Simulation summary

With PET-OMat-S (machine-learned potential), we obtain for Lu6Se5 (No. 12) an average volume per atom of 23.6 Å3/atom.
Calculations on HfTiNi2Cu2In2 (No. 82) with GGA-PBEsol yield an average volume per atom of 15.3 Å3/atom.
Calculations on ScTa2Ga4 (No. 139) (ε_biax = -1.5% in the (001) plane) with r2SCAN+SOC yield an average volume per atom of 16.7 Å3/atom.
Calculations on ZrGa2F8 (No. 12) with GGA-PBEsol yield an average volume per atom of 14.3 Å3/atom.
With r²SCAN, we obtain for Fr2AsOF5 (No. 107) (P = 4.5 GPa) an average volume per atom of 18.6 Å3/atom.
Calculations on BaAl2ZrO6 (No. 14) (P = 10 GPa) with r²SCAN yield an average volume per atom of 12.7 Å3/atom.
With LDA, we obtain for In2Cu (P-3m1) an average volume per atom of 19.7 Å3/atom.
With r²SCAN, we obtain for karrooite (MgTi2O5) (Cmcm) an average volume per atom of 11.4 Å3/atom. As measured, it has a volume of 11.37 Å³/atom (diffraction).